Computed values

Within HSE06@PBE, the (111) face of cubic Mg2Ge (t_film = 3.7 Å) is found to have a valence band maximum below the vacuum level of 3.81 eV. A two-dimensional crystal of WSeTe was studied in DFT-PBEsol (remark: doubtful), where its valence band maximum below the vacuum level equals 5.33 eV. The (010) face of wolframite-type WMgO4 (P2/c, no. 13) (t_film = 5.8 Å) was studied in DFT-PBEsol, where its valence band maximum below the vacuum level equals 7.34 eV. A two-dimensional crystal of SnGeSe2 (Pmc21, no. 26) (3-layer slab) was studied in HSE06@PBE (remark: doubtful), where its valence band maximum below the vacuum level equals 5.02 eV. Within DFT-PBEsol, a two-dimensional crystal of GeSb2STe3 (remark: doubtful) is found to have a valence band maximum below the vacuum level of 4.92 eV. Within DFT-PBEsol, the (110) face of chalcopyrite InCuSe2 (I-42d, no. 122) (t_film = 4.1 Å) is found to have a valence band maximum below the vacuum level of 5.31 eV. Experimentally, InCuSe2 (I-42d) has an ionisation energy of 5.65 eV (single crystal, (011) face, photoelectron spectroscopy). Within DFT (LDA), the (110) face of AlScN2 (P4/mmm, no. 123) (t_film = 8.6 Å) is found to have a valence band maximum below the vacuum level of 3.94 eV. Within DFT-PBE, the (11-20) face of AlInCdO4 (R3m, no. 160) (t_film = 8.4 Å) is found to have a valence band maximum below the vacuum level of 5.84 eV. The (10-10) face of hexagonal ZnSe (t_film = 10.4 Å) was studied in DFT-PBEsol, where its valence band maximum below the vacuum level equals 5.65 eV. Experiment gives ZnSe (phase not stated) an ionisation energy of 6.82 eV (photothreshold). A two-dimensional crystal of As4S3Se3 (Cm, no. 8) (layer count 1) was studied in HSE06@PBE, where its valence band maximum below the vacuum level equals 5.64 eV. Within vdW-DF-C09, the (010) face of SnHfO4 (Pnc2, no. 30) (t_film = 4.9 Å) is found to have a valence band maximum below the vacuum level of 7.62 eV. Within SCAN, the (010) face of Ge3SSeTe (Cm, no. 8) (t_film = 7.9 Å) is found to have a valence band maximum below the vacuum level of 4.99 eV. The (110) face of B1 MgO (t_film = 13.4 Å) was studied in DFT (LDA), where its valence band maximum below the vacuum level equals 4.60 eV. In the lab, MgO (Fm-3m) shows an ionisation energy of 6.7 eV (MIES). Within WC, the (11-20) surface of PbCdTe2 (R-3m) (4.4 Å film) is found to have a valence band maximum below the vacuum level of 4.87 eV. Within DFT-PBEsol, a two-dimensional crystal of SnSO4 is found to have a valence band maximum below the vacuum level of 8.05 eV. A two-dimensional crystal of HfS2 (P63/mmc, no. 194) (4-layer slab) was studied in rev-vdW-DF2, where its valence band maximum below the vacuum level equals 6.53 eV.